First-principles data

## tetragonal Au6Cu (P4/mmm)
HSE06 results
volume: 18.3 Å³/atom

## orthorhombic ZrAgAl (Amm2)
PBEsol results
remark: doubtful: it relaxed to a cell whose proportions differ from the given one's by over 8%
volume: 18.2 Å³/atom

## orthorhombic Pb4O2F2IBr (Cmm2)
PBEsol results
volume: 22.4 Å³/atom

## tetragonal ordered K0.5Cs0.5MgAs (P4mm)
PBEsol results
volume: 28.8 Å³/atom

## rhombohedral MgIn2O4 (R3m)
PBEsol results
volume: 12.7 Å³/atom

## monoclinic MnHgSeTe (Cm)
PBEsol results
volume: 28.7 Å³/atom

## tetragonal RuRhAu2 (I-4m2)
SevenNet-0 (machine-learned potential) results
volume: 16.0 Å³/atom

## layered LiNbO2, uniaxial strain ε = +3% along [11-20]
r2SCAN results
volume: 9.7 Å³/atom
lab value: unstrained LiNbO2 (P63/mmc): volume = 9.66 Å³/atom (diffraction)

## C15 NbCr2 (Fd-3m)
MACE-MPA-0 (machine-learned potential) results
volume: 14.1 Å³/atom
lab value: volume = 14.13 Å³/atom (diffraction)

## WVTiC3 (P-6)
PBEsol results
volume: 9.9 Å³/atom

## trigonal LiRhS2 (P-3m1)
PBEsol0 results
volume: 15.1 Å³/atom

## hexagonal Sc3NiAl3Si2 (P-62m)
vdW-DF2 results
volume: 17.2 Å³/atom

## orthorhombic ordered Mg0.75Zn0.25O (Pmmm), at 8 GPa
SCAN+rVV10 results
volume: 8.9 Å³/atom

## SrCuSF (P4/nmm)
PBEsol results
volume: 16.2 Å³/atom
lab value: volume = 16.94 Å³/atom (diffraction)

## cubic LiAgS (F-43m)
r2SCAN results
volume: 17.7 Å³/atom

## 2H-VTe2
LDA results
volume: 24.2 Å³/atom
lab value: VTe2 (C2/m): volume = 24.47 Å³/atom (diffraction)

## C6H4ClNO2 (P1), at 1 GPa
r2SCAN+D3(BJ) results
volume: 10.2 Å³/atom
lab value: C6H4ClNO2 (P1) at ambient pressure: volume = 11.08 Å³/atom (90 K, diffraction)

## C6N4 (P21/c), at 1 GPa
rVV10 results
volume: 13.9 Å³/atom

## orthorhombic SrPbHf2O6 (Imm2), uniaxial strain ε = +1% along [001]
r2SCAN results
volume: 13.9 Å³/atom

## tetragonal AlGaPN (I-4m2)
optB88-vdW results
volume: 13.3 Å³/atom

## SnGe5 (P3m1), at 1.5 GPa
MS-B86bl results
volume: 24.6 Å³/atom

## rhombohedral Pb2O3 (R-3)
r2SCAN results
remark: doubtful: it relaxed to a cell whose proportions differ from the given one's by over 8%
volume: 17.8 Å³/atom
lab value: Pb2O3 (P21/c): volume = 15.28 Å³/atom (diffraction)

## rhombohedral ordered AlP0.4As0.2Sb0.4 (R3m), -3% (0001) biaxial strain
PET-OMat-S (machine-learned potential) results
volume: 23.8 Å³/atom

## orthorhombic Mn2SnSe4 (Cmmm)
MACE-MPA-0 (machine-learned potential) results
volume: 23.0 Å³/atom